Calculated properties

| Formula | Space group | Case | Functional | Result | observed |
|---|---|---|---|---|---|
| AgSbBr4 | P2/m | at 1 GPa | PBEsol+D3(BJ) | theoretical minimum direct band gap 1.204 eV | - |
| ZrW3TiC5 | R3m | -2.4% biaxial strain in the (0001) plane | SevenNet-0 (machine-learned potential) | average volume per atom 10.8 Å³ per atom | - |
| Ta2NbN3 | P-6 | -1% biaxial strain in the (0001) plane | DFT-PBEsol | average volume per atom 11.1 Å³ per atom | - |
| Ta₄FeS₈ | F4̄3m | - | PET-OMat-S (machine-learned potential) | average volume per atom 19.4 Å³ per atom | - |
| h-ScN | - | - | DFT-PBEsol | average volume per atom 13.1 Å³ per atom | ScN (Fm-3m): volume 10.94 Å³/atom (diffraction) |
| InGa₂N₂As | Imm2 | - | PET-MAD-S 1.6 (machine-learned potential) | ΔH_f -0.22 eV per atom | - |
| ZrTi₂VS₈ | P2/m | - | DFT-PBEsol | average volume per atom 18.4 Å³ per atom | - |
| ScAu₂FeO₄ | C2/m | (001) biaxial strain, ε = +1% | DFT-PBEsol | highest spin moment of any atom 3.761 μB | - |
| ordered AlAs₀.₅Sb₀.₅ | R3m | - | PBE+D3(BJ) | softest optical mode frequency at q = 0 (negative if unstable) 58.36 cm-1 | - |
| CdSiBi₂ | P3m1 | - | MACE-MPA-0 (machine-learned potential) | average volume per atom 35.6 Å³ per atom | - |
| RbLaTa2O7 | P4/mmm | - | HSE06@PBE | theoretical VBM–CBM gap 4.11 eV | band gap 3.88 eV (powder, diffuse reflectance) |
| MnFePdCo | P4mm | - | PET-OMat-S (machine-learned potential) | Voigt–Reuss–Hill shear modulus 51.15 GPa; VRH-averaged elastic modulus E 138.6 GPa; ν_H 0.355; polycrystalline longitudinal elastic wave velocity v_l 5.130 km/s; isotropic aggregate V_S 2.432 km/s; θ_D from elastic constants 344.2 K | - |